HSE06@PBE run on ordered Sn₀.₂₅Ge₀.₇₅Se (No. 6), [010] axis strained uniaxially by -1.5% finished: theoretical band gap = 1.05 eV
rev-vdW-DF2 run on WMoS2Se2 (P-6m2), -0.5% uniaxial strain along [1-100] finished: theoretical band gap = 0.63 eV [experiment: WMoS2Se2 (alloy, P63/mmc): optical gap = 1.74 eV (nanostructure, UV-Vis absorbance)]
GGA-PBE run on monoclinic disodium carbonate, (001)-plane biaxial strain: -0.75% finished: theoretical band gap = 3.87 eV
rVV10 run on 2H-tungsten(IV) selenide finished: theoretical band gap = 0.89 eV [experiment: band gap = 1.2 eV (2H, bulk, indirect)]
PBE+D3(BJ) run on zirconium tin sulfide ZrSnS₄ (No. 10), under an applied pressure of 0.5 GPa finished: theoretical band gap = 0.00 eV
HSE06@PBE run on LiF (lithium fluoride) finished: theoretical band gap = 12.15 eV [experiment: band gap = 14.2 eV (single crystal, direct)]
GGA-PBEsol run on Sc2InGaSe6 (R3) finished: theoretical band gap = 0.29 eV
GGA-PBEsol run on Hf₂CN (No. 166), (0001)-plane biaxial strain: -0.5% finished: theoretical band gap = 0.00 eV